Calculated properties

Task: estimate the SevenNet-l3i5 (machine-learned potential) result for manganese nickel zinc silicide (Mn2Ni4ZnSi) (R-3m, #166).
Answer: V/N 11.7 Å3/atom

Q: What does SevenNet-l3i5 (machine-learned potential) give for InAgSTe (R3m, #160)?
A: The V/N is 24.0 Å3/atom.

Task: estimate the r²SCAN result for yttrium monoaluminate (Imma, #74) (ε_[100] = -2.25%, uniaxial).
Answer: V/N 10.0 Å3/atom
Experiment gives unstrained YAlO3 (P63/mmc) a volume of 12.34 Å³/atom (diffraction).

Q: What does PBE+U give for sodium titanium manganese oxide (Na2Ti7Mn2O19) (C2/m, #12)?
A: The V/N is 11.7 Å3/atom.

Task: estimate the r²SCAN result for HfSnO4 (Pmn21) (at 20 GPa).
Answer: V/N 11.3 Å3/atom

Task: estimate the PET-OMAD-S (machine-learned potential) result for half-Heusler PdScSb.
Answer: V/N 20.8 Å3/atom

Q: What does MACE-MPA-0 (machine-learned potential) give for VO2(B) (C2/m)?
A: The V/N is 12.0 Å3/atom.
Experiment gives it a volume of 11.42 Å³/atom (diffraction).

Task: estimate the PBE+U result for Sm2Mn2O7 (Fd-3m).
Answer: V/N 12.0 Å3/atom

Task: estimate the PBE+D3 result for ordered Mg0.75Cd0.25F2 (Pm-3m, #221).
Answer: V/N 11.3 Å3/atom

Q: What does GGA-PBE give for ordered In0.625Al0.375N (P3m1, #156)?
A: The V/N is 14.0 Å3/atom.

Q: What does GGA-PBE give for tungsten titanium silicide (WTi3Si4) (Pmm2, #25) (ε_[001] = -1.5%, uniaxial)?
A: The V/N is 14.8 Å3/atom.

Q: What does GGA-PBE give for molybdenum chromium antimonide (MoCrSb4) (P2, #3) ((010)-plane biaxial strain: -1%)?
A: The V/N is 23.4 Å3/atom.

Q: What does SevenNet-l3i5 (machine-learned potential) give for magnesium zinc oxide (Mg3Zn4O7) (R3m, #160) ((11-20)-plane biaxial strain: -1%)?
A: The V/N is 12.2 Å3/atom.

Task: estimate the GGA-PBEsol result for sodium bismuthate(V) (R-3c, #167).
Answer: V/N 13.3 Å3/atom
When NaBiO3 (R-3) is measured, the volume is 14.31 Å³/atom (diffraction).

Q: What does PBE+D3(BJ) give for Nb2S3Se (P3m1)?
A: The V/N is 18.7 Å3/atom.

Task: estimate the MACE-MPA-0 (machine-learned potential) result for copper cadmium hafnium oxide (Cu2CdHfO4) (P-3m1, #164).
Answer: V/N 14.2 Å3/atom

Task: estimate the MACE-MPA-0 (machine-learned potential) result for ordered In0.5Ga0.5P0.5Sb0.5 (R3m, #160) ((0001)-plane biaxial strain: +1.5%).
Answer: V/N 28.6 Å3/atom

Q: What does r²SCAN give for HfZrO4 (C2/m) (C2/m order with 75% unlike pairs)?
A: The V/N is 14.1 Å3/atom.

Q: What does PET-MAD-S 1.6 (machine-learned potential) give for monoclinic tungstic oxide (P2_1/c, #14) (ε_[010] = -2%, uniaxial)?
A: The V/N is 13.2 Å3/atom.
Measurements on unstrained WO3 (P21/c) find a volume of 13.24 Å³/atom (diffraction).

Q: What does GGA-PBE give for lanthanum copper oxyselenide (P4/nmm, #129) ((001)-plane biaxial strain: +1%)?
A: The V/N is 18.5 Å3/atom.
In experiments on unstrained LaCuOSe (P4/nmm), the volume is 18.19 Å³/atom (diffraction).

Task: estimate the GGA-PBE result for cubic SrTiO3 (Pm-3m) (-2% biaxial strain in the (001) plane).
Answer: V/N 11.9 Å3/atom
Experimentally, unstrained SrTiO3 (Pm-3m) has a volume of 11.91 Å³/atom (diffraction).

Task: estimate the PET-OMAD-S (machine-learned potential) result for ordered In0.5Ga0.5N (P-4m2, #115) (ε_[110] = +1%, uniaxial).
Answer: V/N 13.4 Å3/atom

Task: estimate the GGA-PBEsol result for ordered Ge0.25Si0.75 (P3m1, #156).
Answer: V/N 20.7 Å3/atom

Task: estimate the GGA-PBE result for HfZrNiP (Pm).
Answer: V/N 16.5 Å3/atom

Task: estimate the PET-OMat-S (machine-learned potential) result for the Al-Cu-Sn compound Al2CuSn (C2/m, #12) (under an applied pressure of 0.5 GPa) (remark: doubtful).
Answer: V/N 18.1 Å3/atom

Q: What does PBE+D3(BJ) give for WNbS2Te2 (P3m1, #156) (ε_[11-20] = -3%, uniaxial)?
A: The V/N is 20.9 Å3/atom.

Task: estimate the PET-MAD-S 1.6+D3(BJ) (machine-learned potential) result for ordered In0.5Ga0.25Al0.25Sb (Cm, #8).
Answer: V/N 31.4 Å3/atom

Task: estimate the MACE-MPA-0 (machine-learned potential) result for Ga2PSb (P-4m2).
Answer: V/N 25.0 Å3/atom

Task: estimate the GGA-PBE result for Cr2Mo4CN (P-3m1, #164) (remark: doubtful).
Answer: V/N 12.6 Å3/atom

Task: estimate the GGA-PBE result for WN (P63mc).
Answer: V/N 11.9 Å3/atom
When WN (P-6m2) is measured, the volume is 10.23 Å³/atom (diffraction).

Q: What does GGA-PBEsol give for Ti2CO2 (I-4m2, #119) (under an applied pressure of 6 GPa)?
A: The V/N is 11.5 Å3/atom.

Q: What does GGA-PBEsol give for ordered Mg0.5Zn0.5O (R3m, #160) (under an applied pressure of 2 GPa)?
A: The V/N is 11.7 Å3/atom.